Calculated properties

Task: estimate the r2SCAN result for CuGaCl4 in I-4 (remark: doubtful: two programs disagree under PBEsol).
Answer: hole mass (harmonic mean over directions) 5.439 m_e

Task: estimate the HSE12 result for Nb₄Hf in R3̄m.
Answer: density of states within about 0.2 eV of the Fermi level 1.004 states/eV per atom, shear modulus (Hill average) 36.09 GPa, Young's modulus (Hill average) 100.7 GPa, elastic constant C11 203.9 GPa, elastic constant C12 126.5 GPa and elastic constant C13 143.6 GPa

Task: estimate the PET-OMAD-S (machine-learned potential) result for CrB-type YGe (under biaxial strain of +0.8% in the (001) plane).
Answer: volume 22.3 Å³ per atom

Task: estimate the MACE-MPA-0 (machine-learned potential) result for InTlNa₂Br₄ in P2/m (uniaxial strain ε = +3% along [100]) (remark: without LO-TO splitting).
Answer: top optical phonon 140 cm⁻¹

Q: What does r2SCAN give for Nb₂NaKO₆ in Pm (under biaxial strain of -1.5% in the (001) plane) (remark: doubtful: two programs disagree under PBEsol)?
A: The longest distance from Na to its first shell of neighbours is 3.202 Å.

Q: What does r2SCAN+D3(BJ) give for SnTiS₄ in P3m1 (under biaxial strain of -2% in the (0001) plane)?
A: The energy relative to the unstrained cell is 9.703 meV/atom and the mean in-plane stress, positive in tension is -3.776 GPa.

Experiment gives GaAl2N3 (alloy, P63mc) a band gap of 4.87 eV (film, optical transmittance and reflectance).
Task: estimate the DD-r2SCANH result for GaAl2N3 in Imm2 (+1.5% uniaxial strain along [001], other dimensions held).
Answer: computed smallest direct gap 5.137 eV

Q: What does PBEsol give for FeAgO4 in I-4?
A: The volume is 14.2 Å³ per atom.

Task: estimate the MACE-MPA-0 (machine-learned potential) result for CdMn₄Nb in F4̄3m.
Answer: volume 13.5 Å³ per atom

Task: estimate the PBEsol result for Na₂K₂SeTe in P4mm (remark: doubtful).
Answer: hole mass (harmonic mean over directions) 0.721 m_e

Q: What does r2SCAN give for ZrRaO₃ in Pm3̄m?
A: The static permittivity is 48.1.

Task: estimate the PBEsol result for NaH₂SI in Pmma.
Answer: mean electron mass 0.33 electron masses

Q: What does PET-MAD-S 1.6 (machine-learned potential) give for LiYRhP in F-43m?
A: The energy of formation is -0.84 eV per atom.

Task: estimate the evGW0@r2SCAN result for TiSn₂S₃Se₃ in P3m1 (P = 2 GPa).
Answer: computed band gap 1.24 eV

Q: What does HSE06 give for Al₂TiMo in P4/mmm (remark: doubtful: differences from other cells or methods may come from unequal k-meshes, smearings or other settings)?
A: The lowest optical phonon at the zone centre (negative if imaginary) is 215.7 cm⁻¹.

Q: What does r2SCAN give for PbCdLi₂O₄ in I4̄2m (remark: doubtful)?
A: The lattice constant c is 7.552 Å.